First-principles data

Ti5Te4(110) surface [I4/m, No. 87], 7.1 Å film
functional: HISS
calculated band gap: 0.0 eV

Pd8Al [I4/mmm], (001) surface, 7.7 Å film
functional: HSE06 hybrid DFT
calculated band gap: 0.0 eV

Ca2BiF(001) surface [P2_1/c, No. 14], 6.9 Å film
functional: HSE06 hybrid DFT
calculated band gap: 1.5 eV

InGaSeTe [P3m1, No. 156], two-dimensional structure, 3 layers
functional: r2SCAN+D3(BJ)-ATM
calculated band gap: 0.4 eV

Sr2RhAuC [P4/mmm, No. 123]
functional: HSE06 hybrid DFT
calculated band gap: 0.0 eV

MgZnSe2 [I-42d], (110) surface, 6.2 Å film
functional: HSE06 hybrid DFT
calculated band gap: 3.3 eV

HgTeSe2 [C2/m, No. 12], two-dimensional structure, 1 layer
functional: evGW0@r2SCAN
calculated band gap: 3.2 eV

ScSbSe2S [Pm]
functional: RS-DDH+SOC
calculated band gap: 1.2 eV

Sr3Al2O6(101) surface [I4/mmm, No. 139], 7.4 Å film
functional: r2SCAN meta-GGA
calculated band gap: 2.9 eV
experiment: bulk Sr3Al2O6 (Pa-3): band gap = 6.3 eV

Hf3S2SeTe3 [R3, No. 146], two-dimensional structure, 2 layers
functional: HSEsol
calculated band gap: 0.4 eV

Zr2ZnIn [Pmmm], (110) surface, 5.0 Å film
functional: HSE06 hybrid DFT
calculated band gap: 0.0 eV

FeCoNi3 [I4mm, No. 107]
functional: DFT (PBEsol)
calculated band gap: 0.0 eV

delafossite ScAgO2(11-20) surface, 6.4 Å film
functional: MGGAC
calculated band gap: 2.7 eV
experiment: bulk ScAgO2 (R-3m): optical gap = 3.8 eV (powder, diffuse reflectance)

Nb3SiN [Cmcm, No. 63]
functional: HISS
calculated band gap: 0.0 eV

pyrochlore Pb2Ta2O7 [Fd-3m]
functional: DFT (PBEsol)
calculated band gap: 1.6 eV

ScRuPtSn [I-4m2], (100) surface, 6.4 Å film
functional: HSE06 hybrid DFT
calculated band gap: 0.0 eV